Simulation summary

Calculations on V14OsSb in No. 221 with a learned potential, quasi-harmonic to first order, on a structure that the potential relaxed and DFT didn't yield an α_c (300 K, MLIP) of 7.5 ppm/°C.

Calculations on PbSc2S4 in Pnma (temperature: 300) with Boltzmann equation in PET-OMAD, on a structure that the potential relaxed and DFT didn't yield an isotropic average of the lattice thermal conductivity κ_l at 300 K from MLP-based BTE calculations of 1.10 W/mK, a phonon thermal conductivity in the direction of highest conductivity at 300 K from Boltzmann transport calculations with an ML potential of 1.77 W/mK, a lowest directional lattice thermal conductivity at 300 K from the Boltzmann transport equation with a machine-learning interatomic potential of 0.75 W/mK, a κ_L,max/κ_L,min at 300 K (MLIP, BTE) of 2.38, a κ_L,avg (300 K, isotopically pure, BTE, MLIP) of 1.10 W/mK and a mean relative phonon linewidth at 300 K (BTE, machine-learning potential) of 4.4 %.

With r2SCAN, we obtain for BaO in P63/mmc an electron density-of-states effective mass of 1.41 mₑ, a m*_e along the lightest axis of 0.58 mₑ, a heaviest principal electron mass of 0.65 mₑ, an energy separation to the next conduction band at the CBM of 0.99 eV, a density of states effective mass of holes m_dh of 3.06 mₑ and a lowest hole effective mass in any crystal direction of 1.37 mₑ. Measurements on BaO (phase not stated) find an electron mass of 0.59 m_e (600 K, Hall mobility).

With DD-r2SCANH with spin-orbit coupling, we obtain for Hg4B6O13 in No. 217 an E_g^dir − E_g (DD-r2SCANH) of 0.03 eV.

Calculations on KBe2Br3Cl2 in C2 with r2SCAN+rVV10 yield a V/N of 25.2 Å³/atom.

With HSE06, we obtain for Ba2PtCl2 in P-3m1 a theoretical bandgap of 3.11 eV.

With DD-r2SCANH with spin-orbit coupling, we obtain for RbBiS2 in C2/c a theoretical bandgap of 2.52 eV. When RbBiS2 (R-3m) is measured, the band gap is 1.36 eV (300 K, thermal gap).

With at 0 K, r2SCAN, we obtain for Cs3Tl4Ca2Cl11 in No. 44 a largest clamped electro-optic coefficient of 17.10 pm/V, a max. n³r^S of 82.7 pm/V and a highest ratio of constant-strain n³r to relative permittivity along the field of 8.24 pm/V.

With r2SCAN+rVV10, we obtain for NaAgRe2O8 in No. 82 a theoretical density of 6.52 g/cc, a decomposition energy (negative if stable) of 1 meV atom⁻¹ and an E_coh per atom of 5.30 eV atom⁻¹.

Calculations on Hf2BCl2 in No. 166 with r2SCAN+rVV10 yield a theoretical density of 7.85 g/cc, a decomposition energy (negative if stable) of -82 meV atom⁻¹, an E_coh per atom of 6.08 eV atom⁻¹ and an electronic DOS g(E_F) of 0.20 per eV per atom.

With r2SCAN+rVV10, we obtain for Li2CdGeS4 in No. 31 a theoretical density of 3.24 g/cc and an E_coh per atom of 3.61 eV atom⁻¹.

With HSE06, we obtain for delafossite CuInO2 in No. 166 a theoretical minimum vertical gap between the valence and conduction bands of 2.59 eV.

With r2SCAN, we obtain for CuPt2S4 in No. 10 a theoretical density of 7.71 g/cc, a decomposition energy (negative if stable) of -10 meV atom⁻¹ and an E_coh per atom of 4.31 eV atom⁻¹.

With PBEsol with the coupling to phonons, we obtain for SrTl in No. 221 a γ of 4.30 mJ/(mol K²).

With r2SCAN, we obtain for K2AgSbS3 in P213 a theoretical bandgap of 2.44 eV.

With r2SCAN, we obtain for SrPd3Tl2 in No. 183 a V/N of 22.0 Å³/atom.

Calculations on BaSrHf2O6 in Cmcm with GW (G₀W₀@r2SCAN) yield a theoretical bandgap of 6.01 eV.

Calculations on CsNbO2F2 in No. 157 with r2SCAN+rVV10 yield an E_f of -3.17 eV atom⁻¹.

Calculations on HfAs in No. 194 with r2SCAN yield a logarithmic average phonon frequency ω_log in r2SCAN of 12.6 meV, a clean-limit London penetration depth (r2SCAN) of 58 nm, a r2SCAN superconducting coherence length in the clean limit of 2183 nm and a r2SCAN product λ⟨ω²⟩ of EPC constant and mean square phonon frequency of 93 meV².

With a calculation of effective masses (r2SCAN on HSE06's structure, without spin-orbit coupling), we obtain for titanite-type CaAlTaO5 a lowest hole effective mass in any crystal direction of 2.09 mₑ, a m_h* along the heaviest direction of 7.74 mₑ, an energy separation to the next band at the valence band maximum of 0.35 eV, a smallest vertical gap to the next band up among states near the conduction band edge of 0.08 eV and a minimum energy spacing between the highest and second-highest valence bands near the band edge of 0.11 eV.

Calculations on Ba2BiScO6 in No. 225 with r2SCAN+rVV10 yield an E_f of -2.76 eV atom⁻¹.

Calculations on SrCuSi in No. 194 with r2SCAN yield a theoretical density of 4.38 g/cc, a decomposition energy (negative if stable) of 22 meV atom⁻¹, an E_coh per atom of 3.84 eV atom⁻¹ and an electronic DOS g(E_F) of 0.63 per eV per atom.

Calculations on BiInO4 in No. 65 (temperature: 300) with Boltzmann equation in PET-MAD, on a structure that the potential relaxed and DFT didn't yield a wave-like tunneling fraction of κ_L at 300 K from the Boltzmann transport equation with a machine learning potential of 1 %, a 4-phonon scattering normalised by total scattering for heat-transporting modes at 300 K (phonon Boltzmann equation, MLFF) of 9 % and a phonon mean free path at which the normalized cumulative κ_L reaches 0.5 (BTE with an MLFF, T = 300 K) of 44.2 nm.

Calculations on NaLiSnTeO6 in No. 146 with HSE06 yield a V/N of 11.0 Å³/atom.

Calculations on CoSn-type RhPb with r2SCAN yield a V/N of 21.1 Å³/atom. As measured, it has a volume of 20.61 Å³/atom (diffraction).

With r2SCAN+rVV10, from the optical spectrum, we obtain for Hg3I in Cmmm a plasma frequency of the conduction electrons of 3.22 eV.

Calculations on ThAuBi in P4/nmm with the learned potential PET-MAD, at its own relaxed structure and not DFT's yield a volume after relaxation with a machine learning potential of 28.28 Å³/atom, a MLIP formation energy (MLIP-relaxed structures) of -0.682 eV atom⁻¹ and a MLIP energy above competing phases (MLIP-relaxed structures) of 47 meV atom⁻¹.

Calculations on LiScSe2 in No. 166 with an optimally tuned hybrid (PBE-based, with a spin-orbit correction) yield an offset of the lowest direct gap above the band gap, calculated with the optimally tuned hybrid of 1.08 eV.

With HSE06, we obtain for YCuMgS3 in Cmcm a theoretical bandgap of 2.09 eV.

With r2SCAN+rVV10, we obtain for RaCuP in P63/mmc a V/N of 24.4 Å³/atom.

With a Pourbaix diagram (r2SCAN, with tabulated energies of ions and oxides), we obtain for LiMg2Ga in No. 225 (pH: 7) a Pourbaix decomposition energy at pH 7 and 1.23 V of 5.49 eV atom⁻¹, a fraction of atoms, not counting oxygen and hydrogen, that pass into solution or the gas phase at pH 7 and a potential of 1.23 V of 75 % and a volume of oxygen-bearing solid decomposition products relative to the original volume at 1.23 V and pH 7 of 0.4.

Calculations on scheelite HoVO4 with r2SCAN yield an E_f of -3.30 eV atom⁻¹.